First-principles data

Crystal, Symmetry, Case, Theory, Remark, Atomic volume [A^3/atom], experiment
chalcopyrite CuInS2, I-42d, at 1.5 GPa, CHGNet 0.3.0+D3(BJ) (machine-learned potential), -, 20.3, CuInS2 (I-42d) at ambient pressure: volume = 21.22 Å³/atom (diffraction)
Ag2MgSiO4, I-4, -, PBEsol, -, 12.8, -
Cd₂Hg₂ZnSe₅, "I4̄m2, no. 119", +1% [001] uniaxial strain, HSE06, -, 28.0, -
MnFeCo6, I4/mmm, -, MEAM (force field), -, 11.3, -
Ba₂ScNbO₆, "Amm2, no. 38", under biaxial strain of -1.5% in the (010) plane, PET-OMat-S (machine-learned potential), -, 14.4, -
Fe₂Rh₅Ni, "I4/mmm, no. 139", -, BEEF-vdW, -, 13.5, -
FeZn, "P4/mmm, no. 123", -, vdW-DF-cx, -, 12.2, -
Sr₂La₂NiW₂O₁₂, "R3̄m, no. 166", -, PET-OMat-S (machine-learned potential), -, 13.1, -
HfCo₃, "Pm3̄m, no. 221", -, PBEsol, -, 12.3, -
AgAlGeO₄, "C2, no. 5", -, HSE06, -, 14.5, -
Y₄Hf₃Zr₃O₁₈, "Cm, no. 8", -, PBEsol, -, 13.9, -
ZrTaSTe₃, "P3m1, no. 156", under biaxial strain of +1.5% in the (0001) plane, HSE06+D3(BJ), -, 24.6, -
Ga₂Al₂NP₃, "P3m1, no. 156", -, MS-B86bl, -, 18.0, -
SrLa₂Te₂F₄, "I4/mmm, no. 139", -, PBEsol+D3, -, 20.4, -
Fe6PtPdNi2, P4mm, -, r2SCAN, -, 12.5, -
Sr2Zn3Ge5, P-4m2, -, r2SCAN, -, 21.3, -
WCl₃Br, "C2/m, no. 12", P = 1.5 GPa, vdW-DF-C09, -, 21.9, -
Cs2SnCl3Br, I4mm, -, r2SCAN, -, 39.1, -
Sc2RuCu, Fm-3m, -, HSE06, -, 16.6, -
MoAu₃, "R3̄m, no. 166", -, r2SCAN, -, 16.9, -
In6S7, P21/m, -, PET-OMat-S (machine-learned potential), -, 24.1, volume = 22.86 Å³/atom (diffraction)
Ti2Ni7, Fmmm, -, r²SCAN+rVV10, -, 11.5, -
SiF₄, "C2/c, no. 15", -, r²SCAN+D3(BJ), doubtful: two programs disagree under rev-vdW-DF2, 13.1, SiF4 (I-43m): volume = 15.83 Å³/atom (diffraction)
SrAuAs, "P6̄m2, no. 187", P = 1 GPa, PBEsol, -, 23.8, -
Ru₄FeAl₃, "P4/mmm, no. 123", -0.75% [001] uniaxial strain, PBEsol, -, 12.9, -
Eu₂Zn₇Al, "P4̄m2, no. 115", -1% [110] uniaxial strain, HSE06, -, 20.4, -
Mo₂CrSi₆, "C222, no. 21", -, BEEF-vdW, -, 13.0, -
CaY₃In₈, "R3m, no. 160", -, r2SCAN, -, 25.5, -
Mg₃Hg₃Se₄Te₂, "P3m1, no. 156", P = 3 GPa, r²SCAN0, -, 27.9, -
Hf₄Pt₃Co, "Pm, no. 6", -, PBEsol, -, 17.6, -
Mo₇Ni, "Im3̄m, no. 229", -, r2SCAN, -, 15.1, -
Mn₂Ga₂Si, "P3̄m1, no. 164", -, r2SCAN, doubtful, 14.5, -